DFT results

cubic ordered Cd0.25Zn0.75S (space group P-43m, #215) by PBE+D3 => cell volume per atom 21 A^3/atom
tetragonal Mn6RuPtC2 (space group P4/mmm, #123) by r2SCAN => calculated E_gap 0.0 eV
hexagonal CoNiP (space group P-62m, #189) by PBEsol (remark: doubtful) => average DOS within approximately ±0.2 eV of the Fermi level 0.581 states/eV per atom
tetragonal HfZr2TiS8 (space group I-42m, #121) by MACE-MPA-0 (machine-learned potential) => lowest zone-centre optic mode frequency (negative when imaginary) -36.17 cm^-1
tetragonal HfCuGe (space group I4/mmm, #139) by PBE => average DOS within approximately ±0.2 eV of the Fermi level 0.272 states/eV per atom
trigonal ordered Ga0.5Al0.5N (space group P3m1, #156), (0001) plane strained biaxially by +1% by BLYP => cell volume per atom 12 A^3/atom
GdPd3 (space group Pm-3m) by PBEsol => unit-cell edge length a 4.075 Å, mass per unit volume 11.70 g/cc, average nearest-neighbor distance 2.881 Å, shortest Pd nearest-neighbour distance 2.881 Å, maximum distance from Pd to its first-shell neighbors 2.881 Å [experiment: a = 4.08 Å (diffraction)]
cubic Na3OCl (space group Pm-3m, #221), (111) plane strained biaxially by +1% by PBEsol => static dielectric constant κ 17
hexagonal InGaO3 (space group P63/mmc, #194), uniaxially strained by +1.5% along [0001] by MACE-MPA-0+D3(BJ) (machine-learned potential) => cell volume per atom 12 A^3/atom [experiment: unstrained InGaO3 (P63/mmc): volume 11.42 Å³/atom (diffraction)]
trigonal Al4As3Bi (space group P3m1, #156) by SevenNet-l3i5+D3(BJ) (machine-learned potential) (remark: without LO-TO splitting) => ω_max(Γ) 345 cm^-1
orthorhombic Zr3SiO8 (space group Pmm2, #25), using the Zr3TiO8 cell parameters by LDA => average nearest-neighbor distance 1.912 Å, average of the 4 shortest interatomic distances from the Si site 1.808 Å
CuAu-type In0.5Ga0.5As by vdW-DF2 (remark: without LO-TO splitting) => ω_max(Γ) 205 cm^-1
rhombohedral CrCoO3 (space group R3c, #161) by vdW-DF-cx (remark: not the ground state) => E_f -1.7 eV/atom
tetragonal LiIn3Ga3Bi (space group P4mm, #99) by PBEsol => average DOS within approximately ±0.2 eV of the Fermi level 0.415 states/eV per atom
rhombohedral InGa2Al2Sb5 (space group R3m, #160) by PET-MAD-S 1.6 (machine-learned potential) => bulk modulus 48 GPa
LiBiO3 (space group R-3c), -1% biaxial strain in the (0001) plane by PBE0@PBE => calculated E_gap 2.2 eV [experiment: unstrained LiBiO3 (Pccn): optical gap 1.8 eV (diffuse reflectance)]
Na2Hg2CTe (space group P-6m2), on the lattice of Na2Hg2CSe by PW91 (remark: doubtful: it relaxed to a cell whose proportions differ from the given one's by over 8%) => average DOS within approximately ±0.2 eV of the Fermi level 0.307 states/eV per atom
rhombohedral Li2GaAlGe2 (space group R3m, #160), +3.6% [11-20]/[0001] shear strain by PBE (remark: without LO-TO splitting) => ω_max(Γ) 359 cm^-1
YGaAlN3 (space group Cm), +3% uniaxial strain along [100] by PBEsol => CBM effective mass 0.66 mₑ
tetragonal K2MgH4 (space group I4/mmm, #139), (001)-plane biaxial strain: +3.6%, cell clamped out of plane by PBE0@PBE => calculated E_gap 5.1 eV
cubic Li3Pb (space group Fm-3m, #225) by r2SCAN => elastic stiffness coefficient c44 33.96 GPa, Voigt-Reuss-Hill Poisson ratio ν_VRH 0.225
rhombohedral CdMnTe2 (space group R3m, #160) by PBE+SOC (remark: not the ground state) => largest atomic spin magnetic moment 4.343 μB
Heusler MnNi2Sn (space group Fm-3m) by LDA => cell volume per atom 13 A^3/atom [experiment: volume 13.85 Å³/atom (diffraction)]
trigonal SnBi4Te7 (space group P-3m1, #164), (0001) plane strained biaxially by +0.75% by LDA => calculated lowest direct bandgap 0.177 eV